DFT results

formula, space group, system, measured, method, remark, result
fluorite-type platinum dialuminide, Fm-3m, -2.4% strain applied along the [001] axis, -, MEAM (force field), -, "energy relative to the unstrained cell -2.330 meV/atom; uniaxial stress, positive in tension 1.179 GPa"
InGa2P3, P3m1, -1.6% biaxial strain parallel to (0001), -, DFT-r2SCAN, -, strain normal to the (0001) plane 0.741 %
BaSiF6 (barium hexafluorosilicate), Fm-3m, +1.5% biaxial strain parallel to (001), -, DFT-PBEsol, without LO-TO splitting, highest zone-center phonon 687 cm-1
SrCO3, C2/m, -, SrCO3 (Pnma): volume = 12.84 Å³/atom (diffraction), DFT-HSE06, -, volume 13.6 Å³/atom
La2AgAl7, P4mm, -, -, r2SCAN+rVV10, "doubtful: the average over energy may be far from the value at the Fermi level itself, and can even change the other way", density of states within about 0.2 eV of the Fermi level 0.340 states/eV per atom
Cd3Hg5S6Se2, P3m1, -, -, SG4, -, formation energy -0.29 eV/atom
InAl2PN2, P3m1, -, -, DFT-PBEsol, -, volume 15.0 Å³/atom
MgLi4P2, P42/mnm, -, -, DFT-r2SCAN, -, hole mass (harmonic mean over directions) 0.820 m_e